Simulation summary

| formula | symmetry | case | method | remark | result | expt. |
|---|---|---|---|---|---|---|
| Hg3Zn3SeS3Te2 | Cm | - | Stillinger-Weber (force field) | - | average volume per atom 25.7 Å³ per atom | - |
| Co4Ni | C2/m | (100) surface, 10.6 Å film | MS-PBEl | - | workfunction 4.45 eV | - |
| Fe2Ni3Cu(101) slab | No. 123 | 12.1 Å film | EAM (force field) | - | γ_surf 1.80 J/m^2 | - |
| tetradymite-type Sb2SeTe2 | - | antimony-site molybdenum, 1 in 14 | rVV10 | - | net spin magnetisation per cell 2.985 μB; maximum local spin moment 2.105 μB | - |
| CaPtSiGe2 | I4mm | - | DFT (r2SCAN) | - | E_f -0.61 eV atom⁻¹ | - |
| Mg3Cd3S2Te4 | P1 | Cl substituting for S (next to 2 Cd and 2 Mg), 1 in 6 | rVV10 | doubtful: it includes the strain energy of another functional's geometry | energy of substitution 0.46 eV | - |
| Mo3Ru | No. 223 | - | rMS-RPBEl | - | electronic DOS in a window of about ±0.4 eV centered on the Fermi energy 1.060 states/eV per atom | - |
| Rb2WClBr5 | No. 107 | - | HSEsol | doubtful: a missing or small moment may come from starting with too little spin, or none | electronic DOS in a window of about ±0.4 eV centered on the Fermi energy 0.360 states/eV per atom | - |
| NaHSe | Ama2 | P substituting for Se, 1 in 16 | DFT-LDA | - | net spin magnetisation per cell 0.999 μB; maximum local spin moment 0.335 μB | - |
| Heusler MnCo2Si | - | silicon-site arsenic, 1 in 8 | DFT (r2SCAN) | - | length of lattice vector a 5.602 Å; average bond length at the dopant site (8 nearest neighbors) 2.440 Å; change in cell volume per atom 0.955 % | - |
| SrZnF4 | No. 15 | strontium-site barium, 1 in 4 | RS-DDH | - | computed widest band gap in the vicinity of the Fermi level 9.996 eV; computed electronic gap between occupied and empty levels 9.996 eV | - |
| MoSi7C8 | No. 119 | silicon-site gallium (site 2 of 2), 1 in 14 | HISS | - | electronic DOS in a window of about ±0.4 eV centered on the Fermi energy 0.003 states/eV per atom; net spin magnetisation per cell 3 μB; maximum local spin moment 1.207 μB | - |
| InGaSe2 | No. 25 | gallium-site germanium (site 2 of 2), 1 in 8 | r²SCAN+rVV10 | - | computed widest band gap in the vicinity of the Fermi level 0.317 eV; computed electronic gap between occupied and empty levels 0.000 eV | - |
| Ba2H2O2ClI | No. 156 | chlorine-site sulfur, 1 in 4 | DFT (PBEsol) | - | energy of substitution 3.35 eV | - |
| InGa4NAs4(11-20) slab | No. 160 | 7.8 Å film | hybrid DFT (HSE06) | - | E_vac − E_VBM 5.53 eV | - |
| Ga4BAs3Sb2(11-20) slab | No. 160 | 4.0 Å film | hybrid DFT (HSE06) | doubtful: it includes the strain energy of another functional's geometry | γ_surf 0.48 J/m^2 | - |
| Au5Ag4In3 | No. 8 | neutral indium vacancy defect (next to 3 Ag, 5 Au and 4 In), 36-atom cell | DFT (PBEsol) | - | electronic DOS in a window of about ±0.4 eV centered on the Fermi energy 0.276 states/eV per atom | - |
| CaAgF3 | R3c | neutral Cu interstitial, 30-atom cell, from the pure elements | SG4 | doubtful: it includes the strain energy of another functional's geometry | defect formation enthalpy ΔH_f 2.51 eV | - |
| Zr2CuGe4 | No. 63 | germanium-site aluminum (site 2 of 4), 12.5% Al | v2-sregTM | - | electronic DOS in a window of about ±0.4 eV centered on the Fermi energy 0.339 states/eV per atom | - |
| HfTi3N | Amm2 | - | r²SCAN+rVV10+SOC | - | E_f -0.84 eV atom⁻¹ | - |
| BaScAu | No. 129 | - | DFT (r2SCAN) | - | E_f -0.56 eV atom⁻¹ | - |
| KGeH3 | No. 11 | - | DFT (PBEsol) | - | direction-averaged hole mass m_h (harmonic mean) 1.433 m_e; arithmetic mean of the Voigt and Reuss shear moduli 8.33 GPa; isotropic Young's modulus in the Voigt–Reuss–Hill (VRH) scheme 20.71 GPa; ν_H 0.243; polycrystalline longitudinal sound velocity 3.205 km/s; aggregate shear-wave velocity V_S 1.868 km/s | - |
| Si | - | - | hybrid DFT (HSE06) | - | computed E_g 1.13 eV | band gap 1.1 eV (bulk) |
| SrTeO4(010) slab | No. 13 | 12.1 Å film | DFT (PBEsol) | - | γ_surf 0.44 J/m^2 | - |
| Nb2RhAl3 | P63/mmc | - | WC | - | electronic DOS in a window of about ±0.4 eV centered on the Fermi energy 0.597 states/eV per atom | - |
| beta-GaSe | No. 194 | selenium-site sodium, 1 in 16 | rMS-RPBEl | doubtful: it includes the strain energy of another functional's geometry | energy of substitution 1.90 eV | - |
| Pt4Ni3Sn | No. 139 | - | SevenNet-0 (machine-learned potential) | - | arithmetic mean of the Voigt and Reuss shear moduli 53.12 GPa; isotropic Young's modulus in the Voigt–Reuss–Hill (VRH) scheme 146.3 GPa; second-order elastic constant C11 253.3 GPa; second-order elastic constant C12 164.3 GPa; second-order elastic constant C13 177.5 GPa; second-order elastic constant C33 241.6 GPa | - |
| CdGa2O4 | No. 111 | neutral hydrogen interstitial, 28-atom cell | DFT (PBEsol) | - | computed widest band gap in the vicinity of the Fermi level 1.264 eV; computed electronic gap between occupied and empty levels 0.000 eV | undoped CdGa2O4 (Fd-3m): band gap 3.5 eV (powder, diffuse reflectance) |
| SrMg4 | I4/m | (001) surface, 10.6 Å film | HISS | - | electronic DOS in a window of about ±0.2 eV centered on the Fermi energy 0.553 states/eV per atom | - |
| Sr2CoCuP2 | No. 187 | neutral antisite phosphorus on the copper sublattice, 24-atom cell | HSE12s | doubtful | net spin magnetisation per cell 7.639 μB | - |
| Ba2IrGaN | No. 123 | iridium-site bismuth, 1 in 6 | optB88-vdW | - | electronic DOS in a window of about ±0.4 eV centered on the Fermi energy 0.644 states/eV per atom | - |
| Zr4C2TeSe(11-20) slab | No. 187 | 3.5 Å film | hybrid DFT (HSE06) | - | computed E_g 0.00 eV | - |